At the rVV10 level, Hf3ZrSe8 (space group P-3m1) (at 4 GPa) shows a volume of 24 A^3/atom.

According to TM, SnSTe (space group F$\bar{4}$3m, no. 216) has a volume of 28 A^3/atom.

According to DFT-r2SCAN, TeS (space group P1, no. 1) (remark: doubtful: it relaxed to a cell whose proportions differ from the given one's by over 8%) has a volume of 31 A^3/atom.

At the DFT-r2SCAN level, Sn$_{2}$Si$_{3}$Ge$_{3}$ (space group Pm, no. 6) shows a volume of 25 A^3/atom.

At the r2SCAN+SOC level, Nb$_{3}$CuAu$_{2}$Zn$_{6}$ (space group Cmmm, no. 65) shows a volume of 15 A^3/atom.

According to DFT (LDA), γ-MoC (space group P-6m2) (+2% biaxial strain in the (0001) plane) has a volume of 10 A^3/atom.

According to SCAN, TiNbAu (space group P4/nmm, no. 129) has a volume of 17 A^3/atom.

According to DFT-PBEsol, chlorargyrite (silver chloride) has a volume of 20 A^3/atom. When AgCl (Fm-3m) is measured, the volume is 21.33 Å³/atom (diffraction).

According to EAM (force field), ZrNiCuAl (space group F-43m) (-0.75% biaxial strain in the (001) plane) has a volume of 15 A^3/atom.

According to DFT-r2SCAN, ZrAgAl (space group P$\bar{6}$m2, no. 187) has a volume of 19 A^3/atom.

According to PET-OMAD-S (machine-learned potential), ScMo$_{5}$ (space group P4/mmm, no. 123) has a volume of 16 A^3/atom.

According to DFT (LDA), half-Heusler LiAlSn (space group F$\bar{4}$3m, no. 216) has a volume of 21 A^3/atom.